Simulation summary

With r²SCAN+D3(BJ)-ATM, we obtain for yavapaiite-type BaSnP$_{2}$O$_{8}$ (+1.6% uniaxial strain along [001]) an energy relative to the unstrained cell of 1.249 meV/atom and a uniaxial stress, positive in tension of 1.780 GPa.
With WC, we obtain for Fe1 Mn2 Pd9 (P4/mmm) (remark: doubtful) a density of states within about 0.4 eV of the Fermi level of 0.806 states/eV per atom and a spin polarisation near the Fermi level of -14.22 %.
Calculations on delafossite CuTaN$_{2}$ (-1% uniaxial strain along [1-100]) with PET-OMAD-S (machine-learned potential) yield a volume of 12.1 Å³ per atom. When unstrained CuTaN2 (R-3m) is measured, the volume is 12.38 Å³/atom (293 K, diffraction).
With PBE+U, we obtain for Gd2Mn17C3 (R-3m) a largest spin moment on one atom of 6.860 μB.
With DFT (r2SCAN), we obtain for Nb2 Si8 Ta1 Zr1 (C222) (+2.4% biaxial strain in the (001) plane) a volume of 15.6 Å³ per atom.
Calculations on Mo2 Se1 Te7 Ti2 (P3m1) with rev-vdW-DF2 yield an energy of formation of -0.48 eV per atom.
With DFT (LDA), we obtain for Rb2 Te1 (P6$_{3}$/mmc) (at 1.5 GPa) a lattice constant a of 5.800 Å, a lattice constant c of 7.307 Å, a density of 4.657 g/cm³, a mean distance to the nearest neighbour of 3.450 Å, a shortest distance from Te to its first shell of neighbours of 3.349 Å and a longest distance from Te to its first shell of neighbours of 3.815 Å. Experimentally, Rb2 Te1 (phase not stated) at ambient pressure has a density of 3.62 g/cm³ (pycnometric).
Calculations on an isolated sheet of Mo2 S3 Se1 with DFT-PBEsol yield a mean electron mass of 0.52 electron masses.
Calculations on CdHgCl2Br2 (P21/m) (P21/m order with 67% unlike pairs) with PET-OMAD-S+D3(BJ) (machine-learned potential) yield a volume of 25.6 Å³ per atom.
Calculations on As4 B3 In1 (R3m) (at 3 GPa) with DFT-PBE yield a volume of 16.6 Å³ per atom.
With DFT (LDA), we obtain for Hf1 O4 Sn1 (Cmmm) a lowest optical phonon at the zone centre (negative if imaginary) of 117.7 cm⁻¹, a mean electronic relative permittivity of 4.482 and a long-wavelength refractive index (mean over directions) of 2.117.
With DFT (r2SCAN), we obtain for fluorite-type MgH$_{2}$ a volume of 8.7 Å³ per atom. As measured, MgH2 (P42/mnm) has a volume of 10.27 Å³/atom (diffraction).
With GFN1-xTB (tight binding), we obtain for Nb2S5 (I4/mmm) an elastic Debye temperature of 234.6 K.
With DFT-PBE, we obtain for VTaCSi (R3m) (+1% uniaxial strain along [0001]) a volume of 13.0 Å³ per atom.
With DFT (r2SCAN), we obtain for Rh1 Ru1 (R-3m) (-2.25% biaxial strain in the (11-20) plane, other dimensions held) a mean distance to the nearest neighbour of 2.630 Å, a shortest distance from Ru to its first shell of neighbours of 2.630 Å and a longest distance from Ru to its first shell of neighbours of 2.675 Å.
With rev-vdW-DF2, we obtain for CdH2O2 (P-3m1) (+4.5% uniaxial strain along [11-20]) a volume of 10.2 Å³ per atom. In experiments on unstrained CdH2O2 (Cm), the volume is 9.85 Å³/atom (diffraction).
With DFT-PBE, we obtain for La1 O8 Ta2 Y1 (P2) (+1.6% biaxial strain in the (001) plane) a volume of 13.6 Å³ per atom.
Calculations on orthorhombic MgSiO$_{3}$ perovskite with MACE-MPA-0 (machine-learned potential) yield a volume of 8.4 Å³ per atom. Measurements on it find a volume of 8.12 Å³/atom (diffraction).
Calculations on Be3 F9 K1 Ni1 (P-6c2) with PBE+U yield a net moment of 0.14 μB per atom.
Calculations on In5Bi (R-3m) with PET-OMat-S (machine-learned potential) (remark: doubtful: it relaxed to a cell whose proportions differ from the given one's by over 8%; without LO-TO splitting) yield a top optical phonon of 111 cm⁻¹.
With GW (G0W0@PBEsol), we obtain for Cl1 Na1 a computed smallest direct gap of 8.053 eV. Experiment gives it a band gap of 8.75 eV (at an uncertain temperature).
Calculations on Al1 Bi1 Sb2 (P-4m2) with DFT-PBEsol yield a lowest optical phonon at the zone centre (negative if imaginary) of 33.26 cm⁻¹.
Calculations on Ba2Sb2O5 (P21/c) (+2% biaxial strain in the (001) plane) with DFT-PBE yield a mean electron mass of 0.56 electron masses.
With HSE06@PBE, we obtain for 2H-WS$_{2}$ (-2.25% uniaxial strain along [11-20], other dimensions held) a computed band gap of 1.48 eV. When WS2 (P63/mmc) is measured, the band gap is 1.3 eV (single crystal, p-type).
Calculations on Mg1 O4 Zn3 (Pm) with DFT-PBEsol yield a volume of 11.9 Å³ per atom.
With DFT (LDA), we obtain for Cu2ZnGeTe4 (I-42m) (+0.8% biaxial strain in the (001) plane) a strain normal to the (001) plane of -0.977 %.
Calculations on Cd1 Se1 (Fm-3m) with DFT-PBEsol yield a Poisson's ratio (Hill average) of 0.314, a longitudinal speed of sound in a polycrystal of 3.980 km/s, a transverse speed of sound in a polycrystal of 2.073 km/s and an elastic Debye temperature of 245.6 K. As measured, Cd1 Se1 (P63mc) has a Poisson's ratio of 0.37, a longitudinal speed of sound of 3.57 km/s (single crystal, low temperature, resonant Brillouin scattering), a transverse speed of sound of 1.54 km/s (single crystal, 300 K, piezoelectrically active shear mode) and a Debye temperature of 182 K.
With RPBE, we obtain for ZrO2 (P42/nmc) (+2.4% uniaxial strain along [001], other dimensions held) an energy relative to the unstrained cell of 4.067 meV/atom and a uniaxial stress, positive in tension of 4.387 GPa.
With RPBE, we obtain for Cs2PbSnBr6 (P4/m) (on the lattice of Cs2PbSnI6) a computed band gap of 1.71 eV.
With DFT-PBE, we obtain for Pb2CuMgO4 (P4/mmm) an energy of formation of -0.91 eV per atom.
With PET-MAD-S 1.6 (machine-learned potential), we obtain for Hf4 N5 Nb1 (I4/mmm) (remark: without LO-TO splitting) a top optical phonon of 572 cm⁻¹.
Calculations on Ca1 O1 with GLLB-SC yield a mean electron mass of 0.64 electron masses. In experiments on Ca1 O1 (phase not stated), the electron mass is 0.68 m_e (700 to 800 K, polaron, Hall mobility).